DFT results

crystal & symmetry & system & theory & mean atomic volume [Å³ per atom] & lab value \\
\hline
GaAl₅P₆ & P3m1 & - & SevenNet-l3i5 (machine-learned potential) & 20.9 & - \\
NiAs-type BiRh & P63/mmc & - & PBEsol & 21.2 & volume 20.55 Å³/atom (diffraction) \\
CoNi₃O₄ & P2/m & -0.75% uniaxial strain parallel to [100] & rigid-ion Morse (force field) & 9.2 & - \\
ZrTiGe₂Si₂ & C2 & - & optB88-vdW & 16.9 & - \\